When WTaNb2C4 (P4/mmm) (on the lattice of HfTaNb2C4) is calculated with GGA-PBEsol, the computed E_gap is 0.00 eV. In experiments on unstrained ZnSe (F-43m), the band gap is 2.69 eV. We ran r²SCAN on sphalerite ZnSe (-2.4% uniaxial strain along [001]) and found that its computed E_g^dir is 1.898 eV. In experiments on SiO2 (P42/mnm), the optical gap is 8.75 eV (single crystal, 290 K, optical absorption threshold). When rutile-type SiO2 is calculated with GW (G0W0 from PBE), the computed E_g^dir is 8.218 eV. We ran HSE06+D3(BJ) on BAl3As4 (R3m) and found that its computed E_gap is 1.09 eV. We ran revPBE on α-CsHF2 and found that its mean atomic volume is 20.4 Å³/atom. We ran PET-MAD-S 1.6 (machine-learned potential) on AlMo3 (P4/mmm) (remark: without LO-TO splitting) and found that its highest phonon wavenumber at q = 0 (without LO–TO splitting) is 326 1/cm. We ran GGA-PBEsol on K8Se3S (Pm-3m) and found that its mass density is 2.275 g cm⁻³, its nearest-neighbor distance averaged over all atoms is 3.224 Å, its cell parameter a is 7.516 Å, its average distance d_avg from S to the 8 nearest atoms is 3.208 Å and its average distance d_avg from Se to the 8 nearest atoms is 3.270 Å. When fcc Ca (Fm-3m) is calculated with AM05, the density of electronic states g(E) within roughly 0.2 eV on either side of the Fermi level is 1.291 states/eV per atom, the avg. Fermi velocity v_F is 3.688 10⁵ m/s, the ħω_p (directional average) is 4.116 eV and the direction-averaged ρλ is 11.93 10⁻¹⁶ Ω m². When KHF2 (I4/mcm) at ambient pressure is measured, the volume is 13.68 Å³/atom (diffraction). We ran GGA-PBEsol on tetragonal KHF2 (at 8 GPa) and found that its mean atomic volume is 11.2 Å³/atom. Measurements on MgS (Fm-3m) find a density of 2.68 g/cm³ (cubic, theoretical density) and a = 5.203 Å (diffraction). When rock-salt MgS is calculated with GGA-PBEsol, the mass density is 2.697 g cm⁻³, the nearest-neighbor distance averaged over all atoms is 2.589 Å, the cell parameter a is 5.178 Å and the mean distance between the sulfur site and the 6 closest atoms is 2.589 Å. We ran LDA on TiSiC2 (P-4m2) (on the lattice of GeSiC2) (remark: without LO-TO splitting) and found that its highest phonon wavenumber at q = 0 (without LO–TO splitting) is 802 1/cm. In the lab, ZnS (P63mc) shows a bulk modulus of 76 GPa (single crystal). When 2H-ZnS (started as wurtzite) is calculated with GGA-PBEsol, the bulk modulus B_0 is 79 GPa. In the lab, PdTe (NiAs type, P63/mmc) at ambient pressure shows a band gap of 0 eV (a metal, no gap). We ran GGA-PBE on hexagonal PdTe (at 3 GPa) and found that its computed E_gap is 0.00 eV. When RuIrSi2 (P4/mmm) (on the lattice of RuCoSi2) is calculated with SCAN, the density of electronic states g(E) within roughly 0.2 eV on either side of the Fermi level is 0.536 states/eV per atom and the avg. Fermi velocity v_F is 4.064 10⁵ m/s. We ran optB88-vdW on NiAs-type PtSn (P63/mmc) (at 4 GPa) and found that its lowest optical phonon frequency at Γ (imaginary shown as negative) is 73.08 1/cm. When Ag2InGa (P4/mmm) (on the lattice of Ag2InSn) is calculated with GGA-PBEsol, the density of electronic states g(E) within roughly 0.2 eV on either side of the Fermi level is 0.359 states/eV per atom, the avg. Fermi velocity v_F is 11.28 10⁵ m/s, the ħω_p (directional average) is 8.435 eV, the free-carrier plasma energy in the ab plane is 8.587 eV, the intraband plasma energy for polarisation parallel to the c axis is 8.123 eV and the direction-averaged ρλ is 8.656 10⁻¹⁶ Ω m². We ran GGA-PBEsol on antifluorite Li2Te (at 1.5 GPa) and found that its ν_H is 0.249, its speed of sound (longitudinal, polycrystalline) is 4.017 km s⁻¹, its polycrystalline shear wave velocity is 2.322 km s⁻¹ and its Θ_D (elastic) is 277.1 K. We ran SevenNet-l3i5 (machine-learned potential) on Ca3BN3 (P4/mmm) (-2.4% biaxial strain in the (001) plane) (remark: without LO-TO splitting) and found that its highest phonon wavenumber at q = 0 (without LO–TO splitting) is 1735 1/cm. We ran optB86b-vdW on RuIrPtCu (P3m1) and found that its density of electronic states g(E) within roughly 0.2 eV on either side of the Fermi level is 1.029 states/eV per atom and its avg. Fermi velocity v_F is 4.017 10⁵ m/s. We ran GGA-PBEsol on rock-salt LaSb (Fm-3m) (-1% biaxial strain in the (001) plane) and found that its avg. Fermi velocity v_F is 4.967 10⁵ m/s, its ħω_p (directional average) is 1.673 eV, its free-carrier plasma energy in the ab plane is 1.669 eV, its intraband plasma energy for polarisation parallel to the c axis is 1.683 eV, its direction-averaged ρλ is 92.02 10⁻¹⁶ Ω m² and its ρλ figure of merit for basal-plane transport is 92.29 10⁻¹⁶ Ω m². In experiments on Al2Cu (I4/mcm), the shear modulus is 41.4 GPa (4.2 K, ultrasonic pulse-echo) and the Young's modulus is 110 GPa. We ran PET-OMAD-S (machine-learned potential) on theta-Al2Cu (I4/mcm) and found that its Voigt–Reuss–Hill shear modulus is 35.32 GPa, its Young's modulus E in the Hill approximation is 94.92 GPa, its c11 is 150.8 GPa, its c12 is 76.48 GPa, its c13 is 75.60 GPa and its c33 is 154.9 GPa. We ran r²SCAN on YScAl2N4 (R-3m) (remark: doubtful: it includes the strain energy of another functional's geometry) and found that its enthalpy of formation is -1.61 eV/atom. When ZrTiNi2Sn2 (P-4m2) is calculated with GGA-PBEsol, the speed of sound (longitudinal, polycrystalline) is 5.546 km s⁻¹, the polycrystalline shear wave velocity is 3.140 km s⁻¹ and the Θ_D (elastic) is 398.2 K. In experiments on CaSi (Cmcm), the volume is 24.22 Å³/atom (diffraction). When CrB-type CaSi (Cmcm) is calculated with optB88-vdW, the mean atomic volume is 23.5 Å³/atom. In experiments on ZnO (hexagonal, P63mc) at ambient pressure, the electron mass is 0.27 m_e (300 K). When wurtzite ZnO (at 8 GPa) is calculated with GGA-PBE, the electron effective mass is 0.15 m₀. We ran LDA on CaRu2P2 (I4/mmm) (on the lattice of CaRu2As2) and found that its density of electronic states g(E) within roughly 0.2 eV on either side of the Fermi level is 0.269 states/eV per atom. When unstrained CuCl (F-43m) is measured, the band gap is 3.4 eV (4 K). When CuCl (F-43m) (on the lattice of CuBr) is calculated with GW (G0W0 from PBE), the computed E_gap is 1.33 eV. We ran optB88-vdW on AlBN2 (P-4m2) (remark: doubtful) and found that its m_h* (harmonic average over directions) is 0.732 m₀. We ran GGA-PBEsol on InGaNSb (R3m) and found that its bulk modulus B_0 is 71 GPa. When LaPt5 (P6/mmm) is measured, the band gap is 0 eV (CaCu5 type, a metal, no gap). When LaPt5 (P6/mmm) is calculated with LDA, the computed E_gap is 0.00 eV. When B2AsSb (R3m) (-0.75% uniaxial strain along [0001]) is calculated with mBJ, the electron effective mass is 0.32 m₀. In the lab, unstrained InP (cubic, F-43m) shows a hole mobility of 150 cm²/(V s) (300 K). In the lab, unstrained InP (sphalerite, F-43m) shows an electron mobility of 4600 cm²/(V s) (298 K). We ran PBEsol on HSE06 bands + SOC on zinc-blende InP (+3% uniaxial strain along [001]) and found that its isotropic average of the electron mobility at T = 300 K is 3852 cm² V⁻¹ s⁻¹, its electron mobility parallel to the applied stress at 300 K is 3749 cm² V⁻¹ s⁻¹, its average electron mobility perpendicular to the stress at 300 K is 3904 cm² V⁻¹ s⁻¹, its directionally averaged hole mobility at 300 K is 241.4 cm² V⁻¹ s⁻¹, its longitudinal hole mobility μ_h (along the stress, T = 300 K) is 207.6 cm² V⁻¹ s⁻¹ and its mean transverse hole mobility μ_h (⊥ loading axis, T = 300 K) is 258.4 cm² V⁻¹ s⁻¹.